First-principles data

Compound  Symmetry  System  experiment  Method  Result
Mg3Sb2  P-3m1  -1.5% uniaxial strain along [11-20]  -  PET-MAD-S 1.6+D3(BJ) (machine-learned potential)  frequency of the lowest Γ-point optical mode (negative values denote imaginary frequencies) 79.90 1/cm
LiAlSi  F-43m  -  -  PET-OMAD-S (machine-learned potential)  bulk modulus K 67 GPa
CsCl-type MgPd  Pm-3m  -  volume = 15.78 Å³/atom (diffraction)  PET-OMAD-S (machine-learned potential)  volume 16 Å³/atom
vacancy-ordered double perovskite Rb2PtCl6  Fm-3m  -  -  PBEsol  computed direct band gap 1.797 eV
ZnTe  F-43m  at 1 GPa  ZnTe (F-43m) at ambient pressure: Poisson's ratio = 0.3, longitudinal speed of sound = 3.8 km/s (298 K), Debye temperature = 225.3 K (from elastic constants, ultrasonic elastic constants at low temperature); ZnTe (cubic, F-43m) at ambient pressure: C44 = 31.2 GPa  PBEsol  elastic modulus C44 32.70 GPa; Poisson's ratio νH in the Hill approximation 0.312; polycrystalline P-wave velocity 3.901 km/s; shear sound speed (polycrystalline) 2.037 km/s; elastic-constant Debye temperature TD 225.1 K
LiPdAl2  Fm-3m  -  volume = 13.81 Å³/atom (diffraction)  r²SCAN  volume 14 Å³/atom
MoCo2Ag  P4/mmm  -  -  PBEsol  elastic modulus C13 212.3 GPa; elastic modulus C33 298.0 GPa; elastic modulus C44 102.2 GPa; Poisson's ratio νH in the Hill approximation 0.347; polycrystalline P-wave velocity 5.744 km/s; shear sound speed (polycrystalline) 2.780 km/s
Ca2N  R-3m  -  volume = 24.02 Å³/atom (298 K, diffraction)  PBEsol  volume 23 Å³/atom
SrMgGe  P-6m2  -  -  PBEsol  computed band gap Eg 0.0 eV
NaInO2  R-3m  +3.6% biaxial strain in the (0001) plane  -  LDA  volume 13 Å³/atom
CuAu-type InGaP2  -  -1% biaxial strain in the (001) plane  -  LDA  volume 22 Å³/atom
CaMg2Bi2  P-3m1  -  hole mass = 0.46 m_e (single crystal, density-of-states mass from room-temperature Seebeck and Hall data)  PBEsol+D3(BJ)  direction-averaged hole mass mh (harmonic mean) 0.125 m_0